First-principles data

| compound | space group | case | functional | remark | result | measured |
|---|---|---|---|---|---|---|
| AgAlSe2 | P-4m2 | -1.2% biaxial strain in the (001) plane | HSE06 | - | theoretical E_gap 1.89 eV | unstrained AgAlSe2 (I-42d): band gap 2.7 eV (powder, diffuse reflectance) |
| ZrVSn | P4/nmm | - | r2SCAN | - | D_calc 7.394 g/cm³; average distance from each atom to its closest neighbor 2.789 Å; unit cell dimension a 3.892 Å; cell parameter along the c axis 7.733 Å; avg. NN distance at the V site (8 neighbors) 2.745 Å | - |
| intermetallic Ti₃Co₂Ir₃ | P-62m | uniaxial [0001] strain of -3.6% | HISS | - | volume per atom 13.1 Å^3/atom | - |
| intermetallic MgLa₃Y₂ | P4/mmm | uniaxial [110] strain of -0.75% | MACE-MPA-0 (machine-learned potential) | - | E(ε) − E(0) 0.180 meV per atom; applied uniaxial stress (σ > 0 for tension) -0.224 GPa | - |
| BaHOBr | P6₃mc | - | PET-OMAD-S (machine-learned potential) | without LO-TO splitting | highest Γ-point phonon frequency 3611 cm^-1 | - |
| intermetallic MoIr₃ | P6₃/mmc | (11-20) biaxial strain, ε = -1.2% | PET-MAD-S 1.6 (machine-learned potential) | without LO-TO splitting | highest Γ-point phonon frequency 221 cm^-1 | - |
| cubic Ni₄N | - | - | PBEsol | - | average DOS within approximately ±0.2 eV of the Fermi level 1.641 states/eV per atom; degree of spin polarisation around EF -44.43 %; maximum local spin moment 0.652 μB | - |
| Ba2BiInS5 | Cmc21 | - | r²SCAN+D4+SOC | doubtful: it includes the strain energy of another functional's geometry | heat of formation -1.53 eV/atom | - |
| TeO₂ | Pmc2₁ | - | PET-MAD-S 1.6+D3(BJ) (machine-learned potential) | without LO-TO splitting | highest Γ-point phonon frequency 796 cm^-1 | TeO2 (alpha-TeO2 tetragonal, P41212): highest zone-centre phonon 784 cm⁻¹ (single crystal, polarized Raman) |
| MgNdPtGe2 | I-4m2 | - | PET-OMat-S (machine-learned potential) | without LO-TO splitting | highest Γ-point phonon frequency 294 cm^-1 | - |
| rubidium chromium sulfide (RbCrS₂) | R3m | (10-10) biaxial strain, ε = -2% | HSE06 | - | theoretical E_gap 2.43 eV | - |
| In₂B₃As₄Sb | Cm | - | HSE06 | - | theoretical direct gap Eg,dir 0.821 eV | - |
| YScCu₂O₂S₂ | P4mm | - | r²SCAN+D3(BJ)-ATM | - | direction-averaged hole mass mh (harmonic mean) 0.879 m₀ | - |
| WAg2Ni | P4/mmm | - | r2SCAN | without LO-TO splitting | highest Γ-point phonon frequency 251 cm^-1 | - |
| potassium sodium zinc phosphide (KNaZn₂P₂) | P-3m1 | - | HSE06 | doubtful: it includes the strain energy of another functional's geometry | heat of formation -0.50 eV/atom | - |
| yttrium scandium platinum antimonide (YSc₃Pt₄Sb₄) | P-43m | - | PBEsol | doubtful | average electronic part of the relative permittivity 18.24; mean long-wavelength refractive index 4.271 | - |
| Sn3SiO8 | P3 | - | LDA | doubtful: it includes the strain energy of another functional's geometry | heat of formation -1.87 eV/atom | - |
| K₂NaH₃F₆ | C2/m | - | LDA | - | volume per atom 13.8 Å^3/atom | - |
| niobium oxide (NbO) | Pm-3m | at 5 GPa | r²SCAN+D3(BJ) | - | average DOS within approximately ±0.2 eV of the Fermi level 0.331 states/eV per atom | - |
| La₂Lu₂S₄TeSe | C2 | - | PBEsol | doubtful: the cell and its end members may not have kept one structure | mixing enthalpy with respect to C2/m Lu₄S₄TeSe and C2/m La₄S₄TeSe 26.56 meV per atom | - |
| Mg2Ge4Te2SSe3 | Cm | - | PBEsol | doubtful | unit cell dimension a 20.59 Å; cell angle beta (conventional cell) 109.0 degrees | - |
| WMoS4 | P-6m2 | -1% uniaxial strain along [11-20] | rev-vdW-DF2 | - | theoretical E_gap 0.89 eV | unstrained WMoS4 (alloy, P63/mmc): band gap 1.4 eV (photoluminescence at ambient conditions) |
| CsLiSO₄ | F-43m | - | PBEsol | - | volume per atom 16.8 Å^3/atom | CsLiSO4 (Pnma): volume 16.25 Å³/atom (diffraction) |
| intermetallic NiSn₂ | I4/mcm | - | optB88-vdW | - | average DOS within approximately ±0.2 eV of the Fermi level 0.482 states/eV per atom | - |